First-principles data

| Compound | Symmetry | Case | experiment | Method | Remark | Result |
|---|---|---|---|---|---|---|
| HfV3O8 | C2/m | - | - | PBEsol | doubtful | ΔHf -2.70 eV per atom |
| CuMnCl4 | Cmmm | - | - | AM05 | doubtful: it relaxed to a cell whose proportions differ from the given one's by over 8% | net magnetic moment μ 0.67 μB per atom |
| Ga3AlAs2Sb2 | Pmm2 | - | - | PET-OMAD-S (machine-learned potential) | - | atomic volume 25.6 Å^3/atom |
| ordered Mg0.5Zn0.5Te | #160 | - | - | r2SCAN+D3(BJ) | doubtful: it includes the strain energy of another functional's geometry | ΔHf -0.76 eV per atom |
| Si2GeO6 | #21 | - | - | rigid-ion Morse (force field) | - | atomic volume 14.9 Å^3/atom |
| VCu3SeS3 | #160 | +1.5% biaxial strain in the (0001) plane | - | PBEsol | - | computed E_gap 0.94 eV |
| silicon carbide (SiC) | #187 | - | SiC (24-layer polytype, R3m): volume 10.37 Å³/atom (diffraction) | PBE | - | atomic volume 9.1 Å^3/atom |
| cubic germanium monosulfide | #225 | - | GeS (Pnma): volume 20.54 Å³/atom (diffraction) | rev-vdW-DF2 | - | atomic volume 20.3 Å^3/atom |